DFT results

BaBrI (P3m1, no. 156) / rev-vdW-DF2 / second-order elastic constant C33 10.54 GPa / second-order elastic constant C44 5.49 GPa
TiCuKN2 (P-4m2, no. 115), (001) biaxial strain, ε = -0.5% / DFT (PBEsol) / softest optical mode frequency at q = 0 (negative if unstable) 92.04 cm^-1
Al4Se3S (P3m1), on the lattice of Ga4Se3S / DFT-LDA / me* 0.44 m_0
PtNi (Imm2, no. 44) / EAM (force field) / atomic volume 12.6 Å^3/atom
SnCu3Ni3Li (Amm2, no. 38), (100) biaxial strain, ε = -1.6% / DFT-LDA / density of states N(E) averaged over approximately EF ± 0.2 eV 0.451 states/eV per atom / elastic strain energy 5.748 meV/atom / average in-plane stress (tensile positive) -5.265 GPa
ZnFe2LiAs2 (P4mm, no. 99) / SCAN / calculated band-gap energy 0.00 eV
Na3LiFe4S8 (P1) / DFT (PBEsol) / maximum spin magnetic moment on a single atom 3.059 μ_B
ordered In0.75Ga0.25P (P-43m, no. 215) / MACE-MPA-0 (machine-learned potential) / configurational energy (Amm2 ordering taken as zero) -7.420 meV/atom
GeHf2N4 (Pm, no. 6) / DFT (PBEsol) / calculated density 7.850 g/cm³ / mean NN distance 1.944 Å / length of lattice vector a 8.075 Å / b lattice parameter 3.353 Å / c-axis lattice parameter 8.509 Å / β (conventional cell) 116.9 °
θ-Al2O3 (C2/m, no. 12), (001) in-plane biaxial strain of -4.5%, no out-of-plane cell relaxation / r2SCAN meta-GGA / directionally averaged hole effective mass (harmonic mean) 3.861 m_0 / elastic strain energy 60.74 meV/atom / average in-plane stress (tensile positive) -24.17 GPa
WY2O6 (Cmce, no. 64) / DFT (PBEsol) / formation energy from the elements -3.00 eV/atom; vs expt.: WY2O6 (P2/c): formation enthalpy -2929 kJ/mol
CuP2SbSe6 (C2, no. 5) / DFT-LDA / me* 0.20 m_0
Sn2LaKO6 (P4/mmm, no. 123) / optB88-vdW / calculated band-gap energy 1.26 eV
NiSi (Pmmn), +1.5% biaxial strain in the (001) plane / PET-OMat-S (machine-learned potential) / atomic volume 11.8 Å^3/atom; vs expt.: unstrained NiSi (Pnma): volume 12.09 Å³/atom (diffraction)
Sn4Pt (Ccce, no. 68) / DFT (PBE) / atomic volume 25.4 Å^3/atom; vs expt.: volume 23.39 Å³/atom (diffraction)
W2NbSi6 (C222, no. 21) / DFT (PBE) (remark: doubtful: it includes the strain energy of another functional's geometry) / formation energy from the elements -0.36 eV/atom
InGaS3 (P63/mmc) / mBJ / calculated direct band gap 1.193 eV; vs expt.: InGaS3 (P61): band gap 2.73 eV (imaging spectroscopic ellipsometry)
RbI, two-dimensional (2D) nanosheet / HSEsol / calculated band-gap energy 4.97 eV
InBiSTe2 (R3m, no. 160) / DFT-LDA (remark: doubtful: it includes the strain energy of another functional's geometry) / formation energy from the elements -0.34 eV/atom
GaYBa2Te5 (Cmc2_1, no. 36) / HSE06@PBE / calculated direct band gap 0.923 eV; vs expt.: band gap 1.08 eV (powder, diffuse reflectance)
MgZn2O3 (Cm), Cm order with 44% unlike pairs / r²SCAN+D4 (remark: doubtful: it includes the strain energy of another functional's geometry) / formation energy from the elements -2.12 eV/atom
orthorhombic ZnSiN2 (Pna2_1, no. 33) / revPBE+D3(BJ) / directionally averaged hole effective mass (harmonic mean) 1.211 m_0
Sc3Cr2Si3 (Cmcm) / DFT (PBE) / atomic volume 16.9 Å^3/atom
NbSrO3 (P4/mbm, no. 127) / DFT (PBEsol) / calculated density 5.903 g/cm³ / mean NN distance 2.145 Å / length of lattice vector a 5.652 Å / c-axis lattice parameter 4.025 Å / average of the 6 shortest interatomic distances from the Nb site 2.012 Å